Computed values

Crystal  Space group  Method  Result  expt.
LiSr2F4  P-3m1  r2SCAN  volume 17.1 Å³/atom  -
LiTlPdF6  R-3  r2SCAN  net moment 0.00 μB/atom  -
SrF  P4/mmm  PBE  density 3.85 g/cm³; energy above competing phases 1052 meV/atom; cohesive energy 3.28 eV/atom; states at Fermi level 0.71 per eV per atom  -
K4HgP2  R-3m  r2SCAN+D3  net moment 0.00 μB/atom  -
Sr2CrMn2P3  #156  r2SCAN  volume 22.2 Å³/atom  -
Rb2SiH6  Fm-3m  HSE06  theoretical band gap 3.17 eV  -
CaAl2O4  #82  r2SCAN  volume 13.6 Å³/atom  CaAl2O4 (P21/c): volume 12.73 Å³/atom (diffraction)
UO2Br2  Pnma  r2SCAN+U  volume 23.7 Å³/atom  -